First-principles data

When TiGeMoO6 (Cmmm, #65) is calculated with r2SCAN+U, the magnetic moment per atom is 0.00 μ_B/atom. When ZnAl2Se4 (Cmcm, #63) is calculated with DFT (r2SCAN), the optical dielectric constant calculated with r2SCAN is 10.00. We ran DFT (r2SCAN) on Sc2Fe3Si3 (P4/nmm) and found that its maximum local magnetic moment is 2.60 μB, its saturation magnetization is 0.53 T, its magnitude of the spin polarisation of the Fermi-level density of states is 13 % and its FM stabilisation energy against the most favourable competing order is -5 meV per magnetic atom. We ran r2SCAN+U+rVV10 on Sb2O2(C2O4) (C2/m, #12) and found that its magnetic moment per atom is 0.00 μ_B/atom. We ran DFT (r2SCAN) on NaBaAlTeO6 (P4/nmm, #129) and found that its theoretical density is 5.60 g cm⁻³ and its cohesive energy is 4.84 eV per atom. We ran DFT (r2SCAN) on Au5Ge3F (P1, #1) and found that its ΔE_f is -0.33 eV per atom. We ran DFT (r2SCAN) on the (12-32) surface of GeSeS2 (R-3) and found that its surface formation energy is 0.25 J/m2. We ran r2SCAN+rVV10, harmonic on Mg2P2O6·10H2O (Cm, #8) and found that its lowest zone-center optical phonon frequency from r2SCAN (imaginary modes shown as negative) is 73 cm⁻¹, its r2SCAN maximum zone-center phonon frequency without the nonanalytic correction is 3670 cm⁻¹, its ω_min at cell-doubling q-points (r2SCAN, negative if imaginary) is 35 cm⁻¹, its softest unstable phonon frequency calculated with the r2SCAN functional (negative, or 0 if there is none) is 0 cm⁻¹, its highest phonon frequency calculated with r2SCAN is 3685 cm⁻¹ and its mode-averaged phonon frequency ω_avg from the r2SCAN meta-GGA is 1055 cm⁻¹. We ran DFT (r2SCAN) on NbSiO4 (P1) and found that its mean atomic volume is 13.6 Å³ per atom. When Ni3NbO6 (Pbcn) is calculated with r2SCAN+U, the magnetic moment per atom is 0.00 μ_B/atom. We ran DFT (r2SCAN) on CaMnBeP2 (P21/m, #11) and found that its ΔE_f is -0.89 eV per atom. When Zn3O2S (P3, #143) is calculated with r2SCAN+rVV10, the ΔE_f is -1.40 eV per atom. When HgNiSe2 (P21/c, #14) is calculated with r2SCAN+rVV10, the mean atomic volume is 20.7 Å³ per atom. We ran DFT (r2SCAN) on Hf2CuSi3 (P63/mmc, #194) and found that its magnetic moment per atom is 0.00 μ_B/atom. When Rb3K4Mg8Ga8(NO)F48·H2O (P1, #1) is calculated with DFT (r2SCAN), the B_0 is 51 GPa. We ran r2SCAN+U on NiSc2O3(O2) (C2/c, #15) and found that its magnetic moment per atom is 0.00 μ_B/atom. When the (100) surface of MnFeB (C2/m) is calculated with DFT (r2SCAN), the surface formation energy is 2.31 J/m2. We ran DFT (r2SCAN) on Li6O2(O2) (P3m1, #156) and found that its magnetic moment per atom is 0.00 μ_B/atom. When Ti2NbCr3Si3 (Amm2, #38) is calculated with DFT (r2SCAN), the ΔE_f is -0.52 eV per atom. When MoSe4 (Cccm) is calculated with r2SCAN+rVV10, the magnetic moment per atom is 0.00 μ_B/atom. When RbKAgO(NO3) (Pca21) is calculated with DFT (r2SCAN), the ΔE_f is -0.93 eV per atom. We ran r2SCAN+rVV10 on Mg2WSe4 (P3m1) and found that its theoretical density is 6.20 g cm⁻³, its energy above the lowest-energy combination of other phases is 365 meV per atom and its cohesive energy is 4.00 eV per atom. When ZnNi3O4 (R-3m, #166) is calculated with r2SCAN+U, the magnetic moment per atom is 0.00 μ_B/atom. When tellurite (TeO2) is calculated with r2SCAN+D4, the modulus of rigidity is 19 GPa and the E is 48 GPa. Experimentally, TeO2 (P41212) has a Young's modulus of 45 GPa. Experimentally, TeO2 (paratellurite, P41212) has a shear modulus of 19 GPa (298 K, isotropic average). When W7Si3 (P4/nmm, #129) is calculated with DFT (r2SCAN), the ΔE_f is -0.14 eV per atom. When α-quartz GeO2 is calculated with hybrid DFT (HSE06), the calculated band gap is 5.47 eV. Measurements on GeO2 (P3121) find a band gap of 6.6 eV (hexagonal, quartz type). When Ga2ZrO5 (C2/m) is calculated with DFT (r2SCAN), the mean atomic volume is 12.1 Å³ per atom. When Sr-gehlenite (Sr2Al2SiO7) (P-421m, #113) is calculated with DFT (r2SCAN), the ΔE_f is -3.30 eV per atom. In experiments on Sr2Al2SiO7 (P-421m), the formation enthalpy is -941.83 kcal/mol (298 K). We ran DFT (r2SCAN) on Cs7LiGe8 (Pa-3, #205) and found that its ΔE_f is -0.34 eV per atom. We ran DFT (r2SCAN) on Ta3C2 (P4/nmm, #129) and found that its mean atomic volume is 12.6 Å³ per atom. We ran r2SCANh on LiMnAs (P4/nmm, #129) and found that its mean atomic volume is 18.0 Å³ per atom. Experiment gives LiMnAs (P4/nmm) a volume of 18.72 Å³/atom (diffraction). When Si2TeO7 (R-3, #148) (no spin) is calculated with r2SCAN+rVV10, the theoretical density is 3.65 g cm⁻³ and the cohesive energy is 5.41 eV per atom.